How well do first-principles methods describe C15 SmRu2?

Volume. Calculations give 18.11 Å³/atom with r2SCAN and 18.42 Å³/atom with PBE. Measurements give 18.15 Å³/atom (diffraction) and 18.03 Å³/atom (diffraction).